First-principles data

Ni2SnSb (11-20) surface (P-6m2), 9.8 Å thick film; LDA; calculated band-gap energy 0.0 eV
TiSiGe (Pm); PBEsol; calculated band-gap energy 0.0 eV
SrZn2P2 (101) surface (I4/mmm), 11.2 Å thick film; HSE06; calculated band-gap energy 1.7 eV [measured: SrZn2P2 (P-3m1): optical gap 1.7 eV (an indirect gap, at an unstated temperature, from a diffuse-reflectance Tauc plot, on a powder)]
RhNiSi4 (11-20) surface (R-3m), 7.8 Å thick film; OFR2; calculated band-gap energy 0.0 eV
Al8C2S3O5 (P1); HSE06; calculated band-gap energy 3.6 eV
Ga3Al2N2P3 (100) surface (I-4m2), 7.2 Å thick film; HSE06 (remark: doubtful: the cells may differ in a second way, such as a distortion that only some of them made, so their differences needn't come from the stated change); calculated band-gap energy 1.3 eV
Ti6InGaSe (F-43m); revPBE0; calculated band-gap energy 0.3 eV
Y2SnTe4 (001) surface (C2/m), 13.5 Å thick film; HSE12s+SOC; calculated band-gap energy 1.0 eV
LaPtI (P-3m1); HSE06+D3; calculated band-gap energy 1.4 eV
Mn2HfWO8 (Cmmm), (010) surface, 7.0 Å film; HSEsol (remark: not the ground state); calculated band-gap energy 3.0 eV
NbSn2PtTe8 (P2/m); LDA; calculated band-gap energy 0.0 eV
Ir3Pt (110) surface (P4/mmm), 9.6 Å thick film; SG4; calculated band-gap energy 0.0 eV
SrCa5S6 (C2/m); HISS; calculated band-gap energy 3.9 eV
LaSnO (100) surface (P4/nmm), 8.1 Å thick film; HSEsol; calculated band-gap energy 0.0 eV
Ni2Cu13 (P-1); HISS; calculated band-gap energy 0.0 eV
PdAuBi4 (010) surface (P21/c), 10.2 Å thick film; HSE06; calculated band-gap energy 0.0 eV